When PrAlSn (I41md) (+3% biaxial strain in the (001) plane, other dimensions held) is calculated with GGA-PBE, the density of states within about 0.2 eV of the Fermi level is 2.243 states/eV per atom, the spin polarisation near the Fermi level is 83.54 %, the largest spin moment on one atom is 2.176 μB, the energy relative to the unstrained cell is 15.10 meV/atom and the mean in-plane stress, positive in tension is 2.957 GPa.
We ran GGA-PBEsol on Ca₃SeTe₂ (P6̄m2, No. 187) (remark: without LO-TO splitting) and found that its highest zone-center phonon frequency is 255 cm⁻¹.
When Zr₃WGe₃Si₅ (P2, No. 3) is calculated with GGA-PBE, the volume is 16.4 Å³ per atom.
When manganese(II) selenate (Cmcm, No. 63) (NSP calculation) is calculated with GGA-PBE, the energy relative to the ferromagnetic start is 56.33 meV per Mn atom.
When Ru₄Cu₃Al₃ (C2/m, No. 12) (ε_biax = +1.5% in the (001) plane) is calculated with GGA-PBEsol, the density of states within about 0.2 eV of the Fermi level is 0.815 states/eV per atom, the energy relative to the unstrained cell is 3.124 meV/atom and the mean in-plane stress, positive in tension is 2.600 GPa.
We ran r²SCAN on TaVO₅ (Pmm2, No. 25) (+1.5% [010]/[001] shear strain) and found that its mean electron effective mass is 2.24 electron masses.
When an atomically thin sheet of GeBi₂Te₄ (in-plane strain: -1.6%, biaxial) is calculated with GGA-PBEsol, the mean distance to the nearest neighbour is 2.986 Å, the height between the outermost atoms is 11.28 Å, the shortest distance from Bi to its first shell of neighbours is 3.014 Å and the longest distance from Bi to its first shell of neighbours is 3.212 Å.
We ran GGA-PBEsol on FeGeSi (Cmmm, No. 65) and found that its formation energy is -0.27 eV per atom.
We ran r²SCAN on Cd₂GeSiO₆ (R3, No. 146) (uniaxial [0001] strain of +1.6%) and found that its lowest optical phonon at the zone centre (negative if imaginary) is 113.4 cm⁻¹, its mean electronic relative permittivity is 4.019, its long-wavelength refractive index (mean over directions) is 2.005 and its birefringence (extraordinary less ordinary index) is 0.071.
We ran SevenNet-l3i5+D3(BJ) (machine-learned potential) on calcium dichloride (Fm3̄m, No. 225) (ε_biax = +2% in the (001) plane) and found that its volume is 25.5 Å³ per atom. Experiment gives unstrained CaCl2 (Pnnm) a volume of 28.09 Å³/atom (diffraction).
We ran GGA-PBE on Fe₅Co₃PtNi (Amm2, No. 38) (ε_biax = -2% in the (001) plane) and found that its density of states within about 0.2 eV of the Fermi level is 0.917 states/eV per atom, its spin polarisation near the Fermi level is -55.49 % and its largest spin moment on one atom is 2.643 μB.
When a sheet of VHf2S6 is calculated with GGA-PBE, the mean distance to the nearest neighbour is 2.463 Å, the height between the outermost atoms is 2.970 Å, the lattice constant a is 3.533 Å, the lattice constant b is 18.31 Å and the mean distance from the Hf site to its 6 nearest neighbours is 2.536 Å.
We ran PET-OMat-S (machine-learned potential) on Ta₂MoHg (Fm3̄m, No. 225) (at a pressure of 8 GPa) (remark: without LO-TO splitting) and found that its highest zone-center phonon frequency is 191 cm⁻¹.
We ran PBE+U on rutile vanadium(IV) oxide (P4₂/mnm, No. 136) (at a pressure of 3 GPa) and found that its net magnetic moment is 0.33 μB per atom.
We ran GGA-PBE on Fe₅B₂Si (I4/mcm, No. 140) and found that its formation energy is -0.36 eV per atom.
We ran vdW-DF-C09 on CuGaI₄ (P2/m, No. 10) and found that its computed band gap is 0.00 eV.
When an atomically thin sheet of moly disulfide (uniaxial ε = -1.5% along the shortest lattice translation) is calculated with GGA-PBEsol, the lowest optical phonon at the zone centre (negative if imaginary) is 286.4 cm⁻¹.
We ran GGA-PBEsol on Co₂Ni₂SiGe₃ (Pm, No. 6) (ε_biax = +1.6% in the (001) plane) and found that its density of states within about 0.2 eV of the Fermi level is 0.383 states/eV per atom, its energy relative to the unstrained cell is 5.393 meV/atom and its mean in-plane stress, positive in tension is 4.316 GPa.
We ran LDA on KScO2 (R-3m) (+1.5% uniaxial strain along [1-100]) and found that its volume is 13.1 Å³ per atom.
We ran r²SCAN on Ge2O3 (P21/c) and found that its mean distance from the Ge site to its first shell of neighbours is 1.957 Å.
We ran PBE+rVV10L on HfRuCoNi (F4̄3m, No. 216) (cell parameters taken from TiRuCoNi) and found that its density of states within about 0.2 eV of the Fermi level is 0.715 states/eV per atom, its mean Fermi velocity is 2.015 10⁵ m/s, its spin polarisation near the Fermi level is -53.49 % and its largest spin moment on one atom is 1.713 μB.
When Cd4Te3Se (P-43m) is calculated with r²SCAN, the mean electron effective mass is 0.09 electron masses.
When Cu₂ScGaO₄ (Imm2, No. 44) is calculated with GGA-PBEsol (remark: doubtful), the hole mass (harmonic mean over directions) is 3.339 m_e.
When HfCo2Cu (P3m1) is calculated with PW91, the density of states within about 0.2 eV of the Fermi level is 0.866 states/eV per atom, the mean Fermi velocity is 2.826 10⁵ m/s, the spin polarisation near the Fermi level is -44.73 % and the largest spin moment on one atom is 1.711 μB.
When Mg₄H₂O₅ (P3̄m1, No. 164) is calculated with HSE06@PBE, the computed smallest direct gap is 6.155 eV.
When lithium metaniobate (P2₁/c, No. 14) (uniaxial [010] strain of +2%) is calculated with GGA-PBEsol (remark: doubtful), the hole mass (harmonic mean over directions) is 3.382 m_e.
When Mn₆IrPd (P6̄m2, No. 187) is calculated with MACE-MPA-0 (machine-learned potential) (remark: without LO-TO splitting), the highest zone-center phonon frequency is 218 cm⁻¹.
We ran LDA on Zr₄Al₃C₆ (P6₃/mmc, No. 194) (uniaxial [0001] strain of +3%) and found that its density of states within about 0.4 eV of the Fermi level is 0.103 states/eV per atom.
When GeSiO₄ (P4̄2₁m, No. 113) (uniaxial [001] strain of +1%) is calculated with PET-MAD-S 1.6 (machine-learned potential), the volume is 8.6 Å³ per atom.
When InAlO₃ (Pm3̄m, No. 221) (at a pressure of 8 GPa) is calculated with LDA (VWN), the density of states within about 0.2 eV of the Fermi level is 0.253 states/eV per atom.
When potassium chloropalladite (P4/mmm, No. 123) is calculated with r²SCAN, the lattice constant a is 7.078 Å, the lattice constant c is 4.084 Å, the density is 2.649 g/cm³ and the mean distance to the nearest neighbour is 2.581 Å. As measured, K2PdCl4 (P4/mmm) has a = 7.075, c = 4.112 Å (X-ray diffraction) and a density of 2.7 g/cm³.
We ran HSE on YAl₂GaN₄ (I4/mmm, No. 139) and found that its computed band gap is 2.69 eV.